Q: What does HSE06@PBE give for MgTa2O6 (P42/mnm)?
A: The calculated band gap is 4.82 eV.
In the lab, it shows an optical gap of 4.28 eV (at an unstated temperature, from the absorption edge in transmission, on a single crystal).

Task: estimate the LAK result for MgHf2O5 (Cmcm, orthorhombic).
Answer: calculated band gap 5.33 eV

Task: estimate the DFT (LDA) result for FeNi4 (Immm, orthorhombic).
Answer: calculated band gap 0.00 eV

Task: estimate the vdW-DF-C09 result for a (10-10) slab of L11 NiCu (film thickness 5.7 Å).
Answer: calculated band gap 0.00 eV

Q: What does DFT-r2SCAN give for Pb3Ge8Si3 (Cm)?
A: The calculated band gap is 0.00 eV.

Task: estimate the HSE06@PBE result for InS (P63/mmc, hexagonal).
Answer: calculated band gap 1.55 eV
When InS (orthorhombic, Pnnm) is measured, the band gap is 1.9 eV.

Task: estimate the HSE06@PBE result for MoSSe (P3m1, trigonal).
Answer: calculated band gap 0.89 eV
Experimentally, MoSSe (P3m1) has a band gap of 1.96 eV (film, 1 layer, 13 K, scanning tunnelling spectroscopy).

Q: What does DFT-PBE give for an atomically thin sheet of AgCrP2Se6 (C2, monoclinic) (1 layer thick)?
A: The calculated band gap is 0.94 eV.

Task: estimate the DFT-PBEsol result for a (110) slab of Mo3MnAl2 (P4mm, tetragonal) (film thickness 6.6 Å) (remark: doubtful).
Answer: calculated band gap 0.00 eV

Task: estimate the vdW-DF-cx result for In2Al2P3As (Cm, monoclinic).
Answer: calculated band gap 1.37 eV

Q: What does LDA (VWN) give for MoReS4 (C2/m, monoclinic)?
A: The calculated band gap is 0.00 eV.

Task: estimate the DFT (LDA) result for a sheet of WMoSe4 (C2/m) (2 layers).
Answer: calculated band gap 1.17 eV
Measurements on Mo0.5W0.5Se2 (monolayer, P63/mmc) find an optical gap of 1.57 eV (monolayer, 300 K, photoluminescence).

Q: What does HSE06@PBE give for GeO2 (P6422, hexagonal)?
A: The calculated band gap is 4.86 eV.
Experiment gives GeO2 (rutile, P42/mnm) a band gap of 4.6 eV.

Task: estimate the TPSS result for InGaZnO4 (R3m).
Answer: calculated band gap 1.31 eV
When InGaZnO4 (R-3m) is measured, the band gap is 3.5 eV (single crystal).

Q: What does PBEsol+D3(BJ) give for In2GaAs3 (Cc, monoclinic)?
A: The calculated band gap is 0.00 eV.

Task: estimate the DFT-PBEsol result for PtNiAl2 (P21, monoclinic).
Answer: calculated band gap 0.00 eV

Task: estimate the DFT-PBE result for CoPd (P-6m2, hexagonal).
Answer: calculated band gap 0.00 eV
As measured, Pd0.5Co0.5 (alloy) has a band gap of 0 eV (metallic, no gap).

Q: What does HSE06@PBE give for a (11-20) slab of Al3As2Sb (P3m1, trigonal) (film thickness 6.2 Å)?
A: The calculated band gap is 0.66 eV.

Q: What does HSE03 give for ZnCdO2 (P4/mmm, tetragonal)?
A: The calculated band gap is 0.69 eV.

Q: What does DFT-PBE give for maslovite (PtBiTe)?
A: The calculated band gap is 0.00 eV.
Experiment gives PtBiTe (pyrite type) a band gap of 0 eV (a metal, no gap).

Task: estimate the PW91 result for an atomically thin sheet of Mg3Br4Cl2.
Answer: calculated band gap 5.08 eV

Q: What does PBE+D3 give for an atomically thin sheet of 1T-SnSSe (2-layer slab)?
A: The calculated band gap is 0.78 eV.
In the lab, SnSSe (alloy, P-3m1) shows a band gap of 1.59 eV (nanostructure, diffuse reflectance).

Q: What does DFT (LDA) give for an atomically thin sheet of Ge2P2Te (P-3m1, trigonal) (2-layer slab)?
A: The calculated band gap is 0.00 eV.

Task: estimate the r²SCAN+rVV10 result for Sb4SSe3Te2 (Cm).
Answer: calculated band gap 0.60 eV

Q: What does DFT-r2SCAN give for Ta2O5 (Cmmm, orthorhombic)?
A: The calculated band gap is 2.67 eV.
Measurements on Ta2O5 (phase not stated) find a band gap of 3.85 eV (crystalline).

Task: estimate the LDA (VWN) result for an atomically thin sheet of ZrSSe (R3m, rhombohedral) (3-layer slab).
Answer: calculated band gap 0.29 eV
In experiments on bulk ZrSSe (alloy, P-3m1), the band gap is 1.32 eV (optical absorption).

Q: What does HSE06@PBE give for a (100) slab of GaAl4As5 (Imm2, orthorhombic) (film thickness 8.0 Å)?
A: The calculated band gap is 1.78 eV.

Task: estimate the DFT-PBEsol result for PtSeS (P21/c).
Answer: calculated band gap 0.97 eV

Q: What does HSE06@PBE give for Y2HfSiO7 (Cm)?
A: The calculated band gap is 6.37 eV.

Q: What does GW (G0W0 from PBE) give for ilmenite-type MgGeO3 (R-3)?
A: The calculated band gap is 6.64 eV.
Experiment gives MgGeO3 (Pbca) an optical gap of 5.68 eV (polycrystal, 295 K, diffuse reflectance).

Q: What does DFT-PBE give for a (110) slab of ZB InP (film thickness 16.9 Å)?
A: The calculated band gap is 0.90 eV.
In the lab, bulk InP (F-43m) shows a band gap of 1.35 eV (300 K).

Q: What does DFT-PBEsol give for a (010) slab of InGaN2 (Pmc21, orthorhombic) (film thickness 5.8 Å)?
A: The calculated band gap is 0.95 eV.
Measurements on In0.5Ga0.5N (alloy, wurtzite, P63mc) find a band gap of 1.75 eV (film, 295 K, optical absorption).